Compound; Symmetry; Case; Method; Remark; Result; lab value
wurtzite ZnTe; P63mc; +0.5% biaxial strain in the (0001) plane; PBE; doubtful; average ε∞ 8.793; unstrained ZnTe (zincblende, F-43m): electronic permittivity 7.3
TiHfY2O7; #8; -; r²SCAN0; -; calculated minimum direct energy gap 5.464 eV; -
boron nitride (BN); #187; -2.4% biaxial strain in (0001), no Poisson relaxation; LDA; -; "strain energy 37.15 meV atom⁻¹; average in-plane normal stress (+ tensile, − compressive) -30.05 GPa"; -
SnSiO4; #7; ε_biax = +2% in the (001) plane; PBEsol; -; calculated minimum direct energy gap 2.559 eV; -
wurtzite cadmium telluride; #186; -; PBE+rVV10L; -; volume 35.5 Å3/atom; CdTe (F-43m): volume 34.01 Å³/atom (diffraction)
Gd2Pd2In; P4/mbm; -; PBE+U; -; formation enthalpy -0.81 eV per atom; -
Al5P2As3; #160; ε_biax = +1% in the (0001) plane; PBE; -; volume 22.8 Å3/atom; -
GaAlSc2O6; #146; -; PET-OMat-S (machine-learned potential); -; bulk modulus K 189 GPa; -